DFT results

Crystal & Symmetry & System & Functional & Remark & Theoretical minimum direct band gap [eV] & expt. \\
\hline
SnSiO4 & C2 & - & HSE06@PBE & - & 4.139 & - \\
CdSn2ZnO4 & Imm2 & at 6 GPa & HSE06@PBE & - & 1.342 & - \\
cubic indium(III) arsenide & Pa-3, no. 205 & - & B3LYP & doubtful: the run may have ended in a false, metastable or unconverged electronic or spin state & 0.524 & InAs (F-43m): band gap = 0.35 eV (298 K) \\
SnC & P63mc & - & PBE0 & - & 2.203 & - \\
Hg4ZnS5 & R3m & -1.6% biaxial strain in the (10-10) plane & PBE0+D3(BJ)-ATM & - & 1.252 & - \\
tetragonal scandium niobate & P-4m2, no. 115 & under an applied pressure of 4 GPa & GW (G0W0@PBE) & - & 3.268 & ScNbO4 (monoclinic wolframite-type, P2/c) at ambient pressure: band gap = 4.8 eV (powder, UV-vis diffuse reflectance) \\
monoclinic ordered YIn0.5Al0.5N2 & P2/m, no. 10 & - & GW (G0W0@PBE) & - & 2.314 & - \\
thortveitite (Sc2Si2O7) & C2/m & - & PBEsol0 & - & 7.233 & - \\